First-principles data

| Crystal | Space group | Method | Calculated energy band gap [eV] | experiment |
|---|---|---|---|---|
| Lu2ZrO5 | P-1 | HSEsol | 5.1 | - |
| Ca3GeSi2O9 | C2/c | HSE06 | 6.0 | - |
| HgGeTe | Pnma | HSE06 | 0.0 | - |
| chalcopyrite AgGaS2 | - | HSE06 | 2.2 | band gap = 2.7 eV (77 K, photoluminescence excitation) |